Computed values

formula; symmetry; system; measured; functional; remark; result
TiCoGeSi; Pmn2₁, No. 31; -; -; optPBE-vdW; -; density of states within about 0.2 eV of the Fermi level 0.582 states/eV per atom
Mn₁₆PbGe; C2/m, No. 12; -; -; GGA-PBEsol; -; volume 11.2 Å³/atom
Mn₃Al₂Sn; Cmmm, No. 65; -; -; GGA-PBEsol; -; "density of states within about 0.2 eV of the Fermi level 0.574 states/eV per atom; spin polarisation near the Fermi level -43.37 %; largest spin moment on one atom 2.344 μB; magnetocrystalline anisotropy (positive for an easy axis) -0.082 meV/atom; magnetocrystalline anisotropy per volume (positive for an easy axis) -0.945 MJ/m³; orbital moment of the most magnetic element 0.032 μB"
Sb4Se3; R-3m; +1.5% biaxial strain in the (0001) plane; -; HSE06+D3(BJ); -; "energy relative to the unstrained cell 3.324 meV/atom; mean in-plane stress, positive in tension 1.376 GPa"
C2H9N4O4P; Cc; at 2 GPa; C2H9N4O4P (Cc) at ambient pressure: volume 9.31 Å³/atom (293 K, diffraction); HSE06+D3; -; volume 8.2 Å³/atom
LiSc₄Co₂; R3̄m, No. 166; constrained to the LiSc₄Ir₂ lattice; -; HSE; -; calculated band gap 0.00 eV
Nb₂Al; I4/mmm, No. 139; -; -; HSE; -; volume 17.3 Å³/atom
ZrPtO4; I41md; -; -; r²SCAN; -; volume 12.0 Å³/atom
NiPtAl₁₂; P1̄, No. 2; -; -; GGA-PBEsol; -; density of states within about 0.4 eV of the Fermi level 0.362 states/eV per atom
MoVS₂Se₂; P6̄m2, No. 187; -; -; HSEsol; -; net moment 0.17 μB/atom
TiWO5; Cm; -; -; PET-OMat-S (machine-learned potential); without LO-TO splitting; top optical phonon 825 cm-1
InGa₅P₃Sb₃; P3m1, No. 156; -; -; PET-OMat-S (machine-learned potential); -; volume 26.3 Å³/atom
HfTiSe₄; Cm, No. 8; -; -; HSEsol; doubtful: it includes the strain energy of another functional's geometry; energy relative to the C2/m order 0.838 meV/atom
CdWSe₄; P2/c, No. 13; -; -; PET-OMat-S (machine-learned potential); without LO-TO splitting; top optical phonon 261 cm-1
germania; C2/m, No. 12; +1% uniaxial strain parallel to [001]; -; GGA-PBEsol; -; mean electron mass 0.54 m_e
Li₄HgP₂; R3̄m, No. 166; -; -; HSE06@PBE; -; calculated band gap 1.14 eV
Cr4NiGaC2; P-6m2; -0.75% uniaxial strain along [11-20]; -; PET-OMat-S (machine-learned potential); -; volume 10.7 Å³/atom
Mg6Ir2Ag; P-3m1; -; -; optB86b-vdW; doubtful: it includes the strain energy of another functional's geometry; energy of formation -0.27 eV/atom
MoCr₄Ga; F4̄3m, No. 216; -; -; r²SCAN+rVV10; -; volume 12.5 Å³/atom
SrGeSb2O8; C2/m; -; -; MACE-MPA-0 (machine-learned potential); without LO-TO splitting; top optical phonon 776 cm-1
ScSn₂TaO₆; Fm3̄m, No. 225; -; -; r²SCAN; -; "lattice constant a 8.116 Å; density 6.949 g/cm³; mean distance to the nearest neighbour 2.168 Å"
LaYScAlO₆; R3, No. 146; (0001) plane strained biaxially by +1.6%; -; r²SCAN; -; calculated smallest direct gap 4.814 eV
La₄ZnAg₂Ga; R3̄m, No. 166; -; -; SevenNet-l3i5 (machine-learned potential); -; bulk modulus 47 GPa
Hf₄Se₇Te; P3m1, No. 156; -; -; rVV10; -; volume 26.4 Å³/atom